Formula; Space group; System; Method; Remark; Result; observed
HfO8SiZr2; Pmm2, orthorhombic; -; PBEsol; -; V/N 10 A^3/atom; -
C2MoSi; P3m1, trigonal; -; r²SCAN; doubtful: the average over energy may be far from the value at the Fermi level itself, and can even change the other way; mean density of states in a window of roughly ±0.2 eV centred on E_F 0.285 states/eV per atom; -
Na3S3SbSe; R3m, rhombohedral; -; r²SCAN; -; effective mass of electrons 0.83 m₀; -
ordered Hf0.5Zr0.5O2; P-4m2, tetragonal; biaxial ε_∥ = -0.5%, (001) plane; HSE06@PBE; -; calculated E_g 6.3 eV; -
B2FeMo; Pmc21, orthorhombic; -; PBEsol; -; formation energy from the elements -0.4 eV atom⁻¹; -
GeMgO3; R-3, rhombohedral; in the unit cell of MgSnO3; rigid-ion Morse (force field); -; bulk elastic modulus 77 GPa; GeMgO3 (ilmenite structure, R-3): bulk modulus 187 GPa (isothermal, pressure derivative assumed 4, static compression)
BiS3Sb; -; 2D slab, isotropic in-plane strain of +1.5%; HSE06@PBE; doubtful; electron affinity (EA) 5.3 eV; -
Ga4NPAs2; Cm; -; PBE; -; formation energy from the elements -0.2 eV atom⁻¹; -
cubic BaO3Ti; Pm-3m, cubic; -; PBEsol; -; "Voigt-Reuss-Hill Poisson ratio ν_VRH 0.234; polycrystalline longitudinal sound velocity 7.380 km s⁻¹; transverse acoustic velocity v_T in polycrystalline form 4.350 km s⁻¹; Θ_D (elastic) 616.8 K"; BaO3Ti (P4mm): Poisson's ratio 0.3 (ceramic, poled, 5.55 g/cm3), longitudinal speed of sound 5470 m/s (298 K, poled ceramic, along poling axis, constant D (piezoelectrically stiffened)), transverse speed of sound 3160 m/s (298 K, poled ceramic, constant D)
Bi2SeTe2; -; sheet; HSEsol; -; calculated lowest direct bandgap 1.681 eV; -
PdSe; P42/m, tetragonal; -; r²SCAN; -; V/N 20 A^3/atom; PdSe (P42/mbc): volume 19.50 Å³/atom (153 K, diffraction)
CoPt2Si6; Immm, orthorhombic; -; r²SCAN; -; mean density of states in a window of roughly ±0.2 eV centred on E_F 0.153 states/eV per atom; -
InN2Y; I41/amd, tetragonal; -; PBEsol; -; formation energy from the elements -0.9 eV atom⁻¹; -
Ba2BiTaO6; Pmm2; +1.5% biaxial strain in the (001) plane; PBE; -; "length of lattice vector a 4.140 angstrom; b-axis lattice constant 8.162 angstrom; lattice parameter c 5.436 angstrom; mass per unit volume 6.876 g/cm3; average nearest-neighbour interatomic distance 2.139 angstrom; shortest Bi–X distance (X in the first shell) 2.188 angstrom"; -
TlGaF4; I-4m2; -; PBE; -; calculated lowest direct bandgap 4.694 eV; -
B20 RuSi; -; (001) biaxial strain, ε_∥ = +3%, ε_⊥ = 0; HSE06; doubtful: the step to a band edge, which was taken from another method's bands, may not hold here; calculated lowest direct bandgap 0.750 eV; unstrained RuSi (P213): band gap 0.31 eV (activated resistivity)